LaPtAu2 [C2/c], +2.4% uniaxial strain along [100] by DFT (PBEsol) → volume 21.2 Å³/atom
Ge3SeTe2 [P-3m1, trigonal] by MACE-MPA-0 (machine-learned potential) → volume 25.5 Å³/atom
Cd3S2Te [Cm, monoclinic], (001) biaxial strain, ε = +4.5% by Stillinger-Weber (force field) → volume 29.4 Å³/atom
2H-tungsten ditelluride [P6_3/mmc, hexagonal], uniaxial strain ∥ [11-20]: +1.5% by vdW-DF-C09 → volume 25.0 Å³/atom
B1 sodium fluoride, (001) biaxial strain, ε = -0.8% by SevenNet-l3i5 (machine-learned potential) → volume 12.8 Å³/atom [lab value: unstrained NaF (Fm-3m): volume = 12.49 Å³/atom (341 K, diffraction)]
C5H12N2S [P21/c], at 0.5 GPa by HSE06+D3(BJ) (remark: doubtful: the cell isn't fully relaxed) → volume 8.5 Å³/atom [lab value: C5H12N2S (P21/c) at ambient pressure: volume = 9.82 Å³/atom (293 K, diffraction)]
Sn3GaMg4Ba2 [P-4m2, tetragonal], uniaxial strain ∥ [001]: +1% by DFT (PBEsol) → volume 27.7 Å³/atom
IrLaMgGe2 [F222, orthorhombic], F222 configuration by DFT (r2SCAN) → volume 19.9 Å³/atom
ZnAg2Au3 [Cmmm, orthorhombic], uniaxial strain ∥ [100]: -1% by DFT (r2SCAN) → volume 16.9 Å³/atom
TaAu3Te4 [P-42m, tetragonal], (001) biaxial strain, ε = +1% by DFT (PBEsol) → volume 27.4 Å³/atom
TaLu6O12 [R-3, rhombohedral], (0001) biaxial strain, ε = -2% by DFT (PBEsol) → volume 12.3 Å³/atom
Sn7Si [P-4m2, tetragonal] by LAK → volume 35.4 Å³/atom
Ni9Fe2As [P4/mmm, tetragonal], under an applied pressure of 2.5 GPa by optPBE-vdW → volume 11.3 Å³/atom
AuPd [R-3m, rhombohedral] by PET-OMAD-S (machine-learned potential) → volume 15.7 Å³/atom
Cs2KVF6 [Fm-3m] by MACE-MPA-0 (machine-learned potential) → volume 20.3 Å³/atom [lab value: volume = 18.51 Å³/atom (diffraction)]
MoW3O12 [I4mm, tetragonal] by DFT (r2SCAN) → volume 14.0 Å³/atom
Co2Nb [P6_3/mmc, hexagonal], (0001) biaxial strain, ε = +0.8% by PET-OMat-S (machine-learned potential) → volume 12.8 Å³/atom [lab value: unstrained Co2Nb (Fd-3m): volume = 12.95 Å³/atom (diffraction)]
C4Cl6 [C2/m, monoclinic], under an applied pressure of 3 GPa by HSE06+D3 → volume 19.4 Å³/atom
SnPb2S3 [Immm, orthorhombic], initial space group Imm2 by DFT (PBEsol) → volume 25.0 Å³/atom
monoclinic barium bismuthate [C2/m, monoclinic], uniaxial strain ∥ [001]: +3% by PET-OMat-S (machine-learned potential) → volume 17.4 Å³/atom [lab value: unstrained BaBiO3 (C2/m): volume = 16.42 Å³/atom (diffraction)]
MoTiGe4 [F222, orthorhombic] by DFT (PBEsol) → volume 15.2 Å³/atom
TaCrN2 [Cm, monoclinic] by DFT (PBEsol) → volume 9.6 Å³/atom
hexagonal La2O3 [P-3m1] by DFT (r2SCAN) → volume 16.4 Å³/atom [lab value: La2O3 (Ia-3): volume = 18.62 Å³/atom (diffraction)]
LaCu2NaSb2 [P-3m1, trigonal] by DFT (PBEsol) → volume 23.2 Å³/atom
SnAg4Sb [P4mm, tetragonal] by OFR2 → volume 20.1 Å³/atom
RbICl6 [R-3m, rhombohedral] by AM05 → volume 32.8 Å³/atom
Ag4Ni2PtCo [I4mm, tetragonal] by DFT (PBEsol) → volume 14.1 Å³/atom
Ga2Se2Te [I4_1md, tetragonal], (100) biaxial strain, ε = -1% by MS2 → volume 28.5 Å³/atom [lab value: unstrained Ga2Se2Te (I41md): volume = 28.26 Å³/atom (diffraction)]
TaW2TiC4 [C2/m, monoclinic] by DFT (r2SCAN) → volume 10.5 Å³/atom
PbPt5Ge [P4/mmm, tetragonal] by DFT (PBEsol) → volume 16.6 Å³/atom
RuVCoGa [F-43m] by DFT (r2SCAN) → volume 12.7 Å³/atom
PdNiY2As2 [Pmc2_1, orthorhombic], uniaxial strain ∥ [010]: +1.6% by PET-OMAD-S (machine-learned potential) → volume 18.8 Å³/atom